First-principles data

| formula | space group | system | theory | remark | result | observed |
|---|---|---|---|---|---|---|
| AlGe4As | No. 156 | temperature: 300 | Boltzmann equation in PET-MAD, on a structure that the potential relaxed and DFT didn't | - | orientationally averaged κ_ph at T = 300 K from the BTE with MLIP force constants 35.55 W/(m·K); lattice thermal conductivity along the most conductive direction at 300 K from the Boltzmann transport equation with a machine-learned potential 38.37 W/(m·K); lattice thermal conductivity along the least conductive direction at 300 K (BTE, machine-learned potential) 29.90 W/(m·K); lattice thermal conductivity anisotropy ratio κ_max/κ_min at 300 K (BTE, machine-learned potential) 1.28; κ_L,avg (300 K, isotopically pure, BTE, MLIP) 38.40 W/(m·K); average phonon broadening relative to mode frequency at 300 K from the BTE with a machine-learning force field 0.43 % | - |
| ScNbN2 | P63/mmc | - | DFT-r2SCAN | - | cell volume per atom 10.8 Å³/atom | - |
| Sn4Tl | No. 166 | - | DFT-r2SCAN | - | net magnetization 0.00 μB per atom | - |
| Be15ZnO16 | No. 156 | - | DFT-r2SCAN | - | cell volume per atom 7.2 Å³/atom | - |
| chalcopyrite GaCuSe2 | No. 122 | - | DFT-r2SCAN | - | cell volume per atom 21.8 Å³/atom | volume = 21.76 Å³/atom (293 K, diffraction) |
| ordered W0.75Mo0.25Os | No. 25 | - | DFT-r2SCAN | - | B_0 353 GPa | - |
| CO2 | No. 166 | - | rev-vdW-DF2 | - | volumetric mass density 1.63 g/cm3; formation energy with respect to competing phases 12 meV/atom | CO2 (cubic, Pa-3): density = 1.56 g/cm³ (194 K) |
| GeSe2 | No. 88 | - | r2SCAN+rVV10 | - | net magnetization 0.00 μB per atom | - |
| SnCu2CaGeTe4 | No. 1 | (111) slab | r2SCAN+rVV10 | - | specific surface energy 0.44 J/m^2 | - |
| W2Si3O12 | No. 1 | - | an optimally tuned hybrid (PBE-based) | - | tuned short-range exact-exchange mixing parameter 17.6 %; Wannier spread Ω of the orbital used for tuning 1.16 Å² | - |
| Sc4N3 | No. 221 | - | DFT-r2SCAN | the magnetic order is undecided | maximum local magnetic moment 0.05 μB; magnetisation μ_0M 0.04 T; absolute DOS spin polarization at E_F 39 %; magnetic energy difference ΔE = E_other − E_FM (lowest-energy other order) 0.0 meV per magnetic atom | - |
| NbTi2O6 | No. 12 | - | r2SCAN+U | - | B_0 236 GPa | - |
| Ga2SrO4 | No. 5 | - | DFT-r2SCAN | - | volumetric mass density 4.74 g/cm3; formation energy with respect to competing phases 25 meV/atom; cohesive energy per atom 5.09 eV/atom | - |
| GaNbSi | No. 141 | - | DFT-r2SCAN | - | net magnetization 0.00 μB per atom | - |
| W2Ta2O11 | No. 12 | - | r2SCAN+U | - | high-frequency dielectric constant 5.10; lowest optical phonon frequency -173 cm^-1; top of the phonon spectrum at Γ with the LO–TO correction applied 1003 cm^-1; maximum principal refractive index n_max 2.30; largest principal Born effective charge of W 11.12 e | - |
| Li3Mn3Sn2 | Pn-3m | - | DFT-r2SCAN | - | cell volume per atom 17.2 Å³/atom | - |
| Bi2Ge2O7 | No. 227 | (110) slab | DFT-r2SCAN | may be polar | specific surface energy 0.86 J/m^2 | - |
| InGe2SbTe6 | No. 146 | temperature: 600, bands: hse06, carriers: holes, doping: 19 | phonons at Γ and the response to a field (r2SCAN+rVV10) | - | static permittivity entered in the AMSET transport calculation 26.4; polar phonon effective energy ħω_eff 15 meV | - |
| MoCuO4 | No. 15 | - | r2SCAN+U | - | formation energy -1.52 eV/atom | MoCuO4 (P-1): formation enthalpy = -225 kcal/mol (298 K) |
| FeCr2Te4 | C2/m | - | DFT-r2SCAN | - | cell volume per atom 24.4 Å³/atom | - |
| Sn2Ge | No. 96 | temperature: 300 | DFT-HSE06 | - | lattice part of the thermal conductivity parallel to c at 300 K (Boltzmann transport theory, HSE06 hybrid DFT) 4.36 W/(m·K) | - |
| MoTi2Hf | No. 216 | (110) slab | DFT-PBEsol | - | vacuum work function 4.28 eV | - |
| TaHfAs2 | No. 187 | (20-21) slab | r2SCAN+rVV10 | - | specific surface energy 1.63 J/m^2 | - |
| Be2Si4C5 | No. 160 | - | DFT-r2SCAN | - | net magnetization 0.00 μB per atom | - |
| ZnGe4Te5 | No. 156 | - | r2SCAN+rVV10 | - | volumetric mass density 6.01 g/cm3; formation energy with respect to competing phases 44 meV/atom; cohesive energy per atom 3.15 eV/atom | - |
| h-FeYO3 | No. 185 | - | r2SCAN+U | - | volumetric mass density 5.11 g/cm3; formation energy with respect to competing phases 25 meV/atom | FeYO3 (perovskite, Pnma): density = 5.667 g/cm³ (from unit-cell volume) |
| V2O5 | No. 35 | - | r2SCAN+U+rVV10 | - | formation energy -2.23 eV/atom | V2O5 (Pmmn): formation enthalpy = -373 kcal/mol (298 K) |
| Sr3As4 | Fdd2 | - | r2SCAN+rVV10 | - | calculated direct gap E_g^dir 1.08 eV | - |
| Ca2SrLi2Ge2Te4Se2 | No. 166 | - | DFT-HSE06 | - | calculated direct gap E_g^dir 2.31 eV; bandgap calculated with spin–orbit coupling (SOC) 1.98 eV | - |
| MgGe4Te5 | No. 166 | - | r2SCAN+rVV10 | - | net magnetization 0.00 μB per atom | - |
| AsCl5 | Pmmn | - | rev-vdW-DF2 | - | cell volume per atom 27.9 Å³/atom | - |
| Zr2GaSbO8 | No. 71 | - | DFT-r2SCAN | - | B_0 211 GPa | - |